| Crystal | Space group | Functional | Remark | Result | observed |
|---|---|---|---|---|---|
| SnAg<sub>2</sub>TeS<sub>2</sub> | #44 | DFT-HSE06 | - | computed least direct gap 0.94 eV; computed band gap with spin-orbit coupling 0.93 eV; computed least direct gap with spin-orbit coupling 0.93 eV | - |
| Ag<sub>3</sub>SF | #146 | DFT-HSE06 | - | computed least direct gap 1.67 eV; computed band gap with spin-orbit coupling 1.43 eV | - |
| MnSnOCl2 | Cmcm | DFT-HSE06 | - | computed least direct gap 3.83 eV; computed band gap with spin-orbit coupling 3.63 eV | - |
| NbAsO4 | P-1 | DFT-HSE06 | - | computed least direct gap 3.38 eV; computed band gap with spin-orbit coupling 3.37 eV | - |
| HfHgF<sub>6</sub> | #148 | DFT-HSE06 | - | computed least direct gap 6.26 eV; computed band gap with spin-orbit coupling 5.52 eV; computed least direct gap with spin-orbit coupling 6.11 eV | - |
| WCrYO<sub>6</sub> | #163 | DFT-HSE06 | - | computed least direct gap 3.85 eV; computed band gap with spin-orbit coupling 3.60 eV | - |
| In<sub>2</sub>P<sub>2</sub>S<sub>6</sub> | #7 | r2SCAN+rVV10 | - | computed least direct gap 1.04 eV | - |
| Co<sub>3</sub>CaSi<sub>4</sub>O<sub>12</sub> | #1 | DFT-HSE06 | - | computed least direct gap 4.03 eV | - |
| V<sub>4</sub>FeO<sub>12</sub> | #1 | DFT-HSE06 | - | computed least direct gap 2.74 eV | - |
| Co<sub>2</sub>HAsO<sub>6</sub> | #1 | DFT-HSE06 | - | computed least direct gap 2.58 eV | - |
| In<sub>2</sub>LiKO<sub>4</sub> | #63 | DFT-HSE06 | - | computed least direct gap 2.72 eV; computed band gap with spin-orbit coupling 2.58 eV | - |
| PuMgTlO<sub>6</sub> | #102 | DFT-r2SCAN | - | computed least direct gap 1.19 eV; computed band gap with spin-orbit coupling 1.04 eV | - |
| CrFeLi<sub>2</sub>O<sub>4</sub> | #2 | r2SCAN+U | - | computed least direct gap 1.84 eV | - |
| Ca<sub>4</sub>Te<sub>3</sub>S | #13 | DFT-HSE06 | - | computed least direct gap 2.26 eV; computed band gap with spin-orbit coupling 2.02 eV; computed least direct gap with spin-orbit coupling 2.02 eV | - |
| Y<sub>2</sub>S<sub>3</sub> | #167 | DFT-HSE06 | - | computed least direct gap 3.69 eV; computed band gap with spin-orbit coupling 3.41 eV | Y2S3 (monoclinic, P21/m): band gap = 2.58 eV |
| Ce<sub>2</sub>CaRb<sub>2</sub>Se<sub>6</sub> | #12 | DFT-HSE06 | - | computed least direct gap 2.09 eV; computed band gap with spin-orbit coupling 1.98 eV | - |
| UCa<sub>3</sub>N<sub>4</sub> | #13 | DFT-r2SCAN | - | computed least direct gap 1.65 eV; computed band gap with spin-orbit coupling 1.40 eV | - |
| ScCuOS | #129 | DFT-HSE06 | - | computed least direct gap 2.66 eV; computed band gap with spin-orbit coupling 2.65 eV | - |
| FrMnCmSe<sub>3</sub> | #63 | DFT-HSE06 | - | computed least direct gap 2.96 eV; computed band gap with spin-orbit coupling 2.88 eV | - |
| LuCsSe<sub>2</sub> | #194 | DFT-HSE06 | - | computed least direct gap 3.36 eV; computed band gap with spin-orbit coupling 2.46 eV; computed least direct gap with spin-orbit coupling 3.18 eV | - |
| Ca<sub>2</sub>Si<sub>5</sub>N<sub>8</sub> | #9 | GW (G0W0 from r2SCAN) | - | computed least direct gap 5.60 eV; quasiparticle weight at valence top 0.79; quasiparticle weight at conduction bottom 0.84 | - |
| Na3Tl3HgBr8 | R-3m | DFT-HSE06 | - | computed least direct gap 2.93 eV; computed band gap with spin-orbit coupling 2.66 eV; computed least direct gap with spin-orbit coupling 2.89 eV | - |
| B-type Lu<sub>2</sub>Si<sub>2</sub>O<sub>7</sub> | - | DFT-HSE06 | - | computed least direct gap 6.51 eV; computed band gap with spin-orbit coupling 6.34 eV | Lu2Si2O7 (C2/m): optical gap = 7.15 eV (10 K, exciton peak in synchrotron VUV luminescence excitation) |
| ErI2Br | C2/m | DFT-HSE06 | 4f levels left out | computed least direct gap 3.79 eV; computed band gap with spin-orbit coupling 3.60 eV; computed least direct gap with spin-orbit coupling 3.65 eV | - |